Simulation summary

Within DFT-LDA, a neutral Ca interstitial in CaSnBr4 in C2/m (36-atom cell) is found to have a computed largest gap near EF of 1.464 eV and a computed E_LUMO − E_HOMO of 0.951 eV. Bi_Sb (10-fold site) in Ni5Sb2 in P-1 (1 in 8) was studied in optB86b-vdW (remark: doubtful: it includes the strain energy of another functional's geometry), where its substitutional energy equals 1.01 eV. BeCdSe2 in Pmn2_1 was studied in r²SCAN, where its computed largest gap near EF equals 1.933 eV and its computed E_LUMO − E_HOMO equals 1.933 eV. Within optB88-vdW, the (001) surface of Y2Ge3 in Immm (4.2 Å film) is found to have a computed energy gap of 0.00 eV. Y3NiLiCuAl3 in P-62c was studied in GGA-PBEsol, where its atomic volume equals 18.8 Å3/atom. Within optB88-vdW, Mg2Rh5B2Ge in P4/mbm is found to have a DOS near EF (about ±0.4 eV) of 0.237 states/eV per atom. Within HSE, the (100) surface of Ti2Nb5Mo in I4/mmm (11.4 Å film) (remark: doubtful: it includes the strain energy of another functional's geometry) is found to have a surface formation energy of 2.19 J/m^2. The (100) surface of Al5P2AsSb2 in Imm2 (8.2 Å film) was studied in GGA-PBEsol, where its electron affinity χ equals 4.29 eV. Within r²SCAN, the (100) surface of In5GaP6 in C2 (6.2 Å film) is found to have an electron affinity χ of 4.37 eV. The (11-20) surface of PdNi3 in R-3m (5.1 Å film) was studied in r²SCAN, where its DOS near EF (about ±0.2 eV) equals 0.906 states/eV per atom, its degree of spin polarisation around EF equals -71.27 % and its maximum local spin moment equals 1.014 Bohr magnetons. BaMg6Zn4 in P-6m2 was studied in GGA-PBEsol (remark: doubtful), where its DOS near EF (about ±0.4 eV) equals 0.399 states/eV per atom. Within PET-OMat-S (machine-learned potential), the (10-11) surface of Rh4NiSi2 in R-3m (10.3 Å film) is found to have a surface formation energy of 1.96 J/m^2. Within r²SCAN, Ga_Cd (site 5 of 6) in ordered CdS0.5Se0.5 in Pmm2 (1 in 16) is found to have a substitutional energy of 1.05 eV. Within GGA-PBEsol, a (001) surface slab of FeAs (about 9 Å thick) (remark: not the ground state; doubtful) is found to have a computed energy gap of 0.00 eV. Ag substituting for Mn in CaMn2Bi2 in P-3m1 (1 in 12) was studied in GGA-PBEsol (remark: doubtful: the moment doesn't fit the electron count, so bands are partly filled on this k-mesh), where its net magnetic moment of the simulation cell (spin only) equals 4.75 Bohr magnetons and its maximum local spin moment equals 3.985 Bohr magnetons. The (100) surface of CdTe in Pbca (7.8 Å film) was studied in r²SCAN, where its electron affinity χ equals 4.33 eV. As measured, CdTe (F-43m) has an electron affinity of 4.28 eV.